Simulation summary

[PBEsol] CaAuGe (space group P-6m2), on the lattice of BaAuGe: average nearest-neighbor distance = 2.874 Å, average nearest-neighbor distance at the 12-coordinate Ca site = 3.514 Å
[r2SCAN+rVV10] PbGe3Si6 (space group Imm2, No. 44): electronic DOS in a window of about ±0.2 eV centered on the Fermi energy = 0.050 states/eV per atom
[PBEsol] Ge4PbC3 (space group P3m1, No. 156): lowest optical phonon frequency at Γ (imaginary shown as negative) = 50.47 cm-1
[PBEsol] In2ScAlO6 (space group R-3): conduction-band effective mass = 0.33 m_e
[r2SCAN] Ba2Sc2Ag2Te5Se (space group Amm2, No. 38): mean Te–neighbor distance (3 nearest neighbors) = 2.909 Å
[PBEsol] Ta2MoGa (space group P4/mmm, No. 123): in-plane ρ0 × λ (⊥ c) = 9.979 10⁻¹⁶ Ω m², ρλ figure of merit for c-axis transport = 12.25 10⁻¹⁶ Ω m², Poisson's ratio (Hill) = 0.314, aggregate compressional wave velocity VP = 4.938 km s⁻¹, polycrystalline transverse sound velocity = 2.572 km s⁻¹, Debye characteristic temperature from elastic data = 338.4 K
[PBEsol] AuSnSb (space group F-43m): average Fermi velocity = 6.978 10⁵ m/s, Voigt–Reuss–Hill shear modulus = 11.63 GPa, polycrystalline Young's modulus (Hill) = 33.25 GPa, elastic stiffness coefficient c11 = 112.7 GPa, elastic stiffness coefficient c12 = 62.91 GPa, elastic stiffness coefficient c44 = 6.60 GPa
[r2SCAN+D3(BJ)-ATM] cubic zinc selenide: average volume per atom = 22.5 A^3/atom [experimental value: volume = 22.55 Å³/atom (diffraction)]
[PBEsol] TiMo2NbC4 (space group Pmm2, No. 25): formation energy = -0.40 eV per atom
[r2SCAN] CaPtPb2O6 (space group Cmmm, No. 65): average volume per atom = 14.1 A^3/atom
[HSE06] BaGa (space group R-3m, No. 166): average volume per atom = 39.8 A^3/atom
[GW (G₀W₀@HSE06)] Na2MgCl4 (space group Cmmm, No. 65): calculated band gap Eg = 8.67 eV
[PBEsol] Gd3Te2Se (space group P-3m1, No. 164) (remark: not the ground state): formation energy = -1.62 eV per atom
[HSE06] Sr2Sn (space group Fm-3m, No. 225), at 8 GPa: calculated lowest direct band-gap energy E_dir = 0.615 eV
[r2SCAN] Ba2Ag6AlGa3 (space group P-6m2, No. 187): average volume per atom = 22.0 A^3/atom
[PBEsol+D3] RbKCaSnO4 (space group P2/m, No. 10), -1.5% biaxial strain in the (001) plane: average volume per atom = 14.7 A^3/atom
[PBEsol+D3(BJ)] zinc gallium selenide (space group P-42m, No. 111): average volume per atom = 22.6 A^3/atom
[GFN1-xTB (tight binding)] ordered Si0.3Ge0.7 (space group R3m, No. 160): average volume per atom = 23.6 A^3/atom
[r2SCAN] BaSb2Al2O7 (space group R32, No. 155): static dielectric constant κ = 8.2
[HSE06] vacancy-ordered double perovskite Rb2TiCl6 (space group Fm-3m): average volume per atom = 28.9 A^3/atom [experimental value: volume = 27.13 Å³/atom (diffraction)]
[SCAN] triiron aluminide (space group Fm-3m, No. 225), +2% biaxial strain in the (001) plane: average volume per atom = 11.8 A^3/atom
[PBEsol] BaCa2Zn3O3S3 (space group R3, No. 146): conduction-band effective mass = 0.24 m_e
[HSE06] NbPt2SSe5 (space group P3m1, No. 156): calculated band gap Eg = 0.00 eV
[PBEsol] Sr2Cu2HfSe5 (space group C2/m, No. 12): Voigt–Reuss–Hill shear modulus = 27.30 GPa, polycrystalline Young's modulus (Hill) = 69.96 GPa, Poisson's ratio (Hill) = 0.281, aggregate compressional wave velocity VP = 3.718 km s⁻¹, polycrystalline transverse sound velocity = 2.050 km s⁻¹, Debye characteristic temperature from elastic data = 241.3 K